DFT results

Within PBEsol, YSc2Rh3Ni3In3 (space group No. 44) is found to have a density of states within about 0.4 eV of the Fermi level of 0.645 states/eV per atom, a shear modulus (Hill average) of 29.30 GPa, a Young's modulus (Hill average) of 82.21 GPa, a highest zone-centre vibration of the computed cell of 243.7 cm⁻¹, an energy of mixing from ScRhNiIn and YRhNiIn in the F-43m structure of 3.573 meV/atom and a Poisson's ratio (Hill average) of 0.403.

Within r2SCAN, the W-Zn-Al compound WZnAl2 (space group No. 119) (+2% (001) biaxial strain) is found to have a volume of 14.9 Å³/atom.

copper(III) fluoride (space group No. 167) was studied in vdW-DF3-opt1, where its volume equals 11.3 Å³/atom.

NiAu7 (space group Fm-3m) was studied in EAM (force field) (remark: without LO-TO splitting), where its highest zone-center phonon equals 137 cm-1.

Within HSE06, Cs2SeCl4Br2 (space group No. 139) (-1.5% (001) biaxial strain) is found to have a calculated band gap of 2.88 eV.

Within r²SCAN+D3(BJ), the Ti-Zn-Cd compound Ti3Zn2Cd (space group No. 65) is found to have a volume of 16.1 Å³/atom.

Ru2CuAl (space group P4/mmm) was studied in LDA (remark: without LO-TO splitting), where its highest zone-center phonon equals 359 cm-1.

Within r2SCAN, the Ti-Nb-Mo-Pt compound TiNbMoPt (space group No. 216) (using the TiNbMoCo cell parameters) is found to have a density of states within about 0.2 eV of the Fermi level of 0.813 states/eV per atom and a mean Fermi velocity of 3.781 10⁵ m/s.

FeNiP (iron nickel phosphide) (space group No. 189) was studied in PBEsol+DMFT, where its largest lasting moment of a d shell in the paramagnet equals 1.170 μB, its largest instantaneous moment of a d shell equals 2.029 μB and its mass enhancement of the quasiparticles equals 2.788.

Ti2TaVC4 (titanium tantalum vanadium carbide) (space group No. 10) was studied in r2SCAN, where its resistivity at 300 K equals 31.5 μΩ cm.

the Fe-Al-Zn compound Fe9Al2Zn (space group No. 164) was studied in PBEsol, where its density of states within about 0.4 eV of the Fermi level equals 0.799 states/eV per atom, its spin polarisation near the Fermi level equals -9.71 %, its shear modulus (Hill average) equals 54.52 GPa, its Young's modulus (Hill average) equals 147.8 GPa, its highest zone-centre vibration of the computed cell equals 379.6 cm⁻¹ and its largest spin moment on one atom equals 2.321 μB.

Within r2SCAN, MgAu2GeO4 (space group No. 82) is found to have a formation energy of -1.13 eV/atom.

Within MACE-MPA-0 (machine-learned potential), CaZn5Te6 (calcium zinc telluride) (space group No. 156) is found to have a formation energy of -0.62 eV/atom.

Experiment gives ScVO4 (I41/amd) at ambient pressure a highest zone-centre phonon of 914.2 cm⁻¹ (powder, Raman). Within MACE-MPA-0 (machine-learned potential), zircon-type ScVO4 (space group I41/amd) (at 8 GPa) (remark: without LO-TO splitting) is found to have a highest zone-center phonon of 942 cm-1.

NaAg2AlF6 (space group Fm-3m) was studied in HSE06, where its formation energy equals -2.53 eV/atom.

the Li-Mo-Os-Al compound LiMoOsAl (space group No. 216) (-1.2% (001) biaxial strain) was studied in r2SCAN (remark: without LO-TO splitting), where its highest zone-center phonon equals 482 cm-1.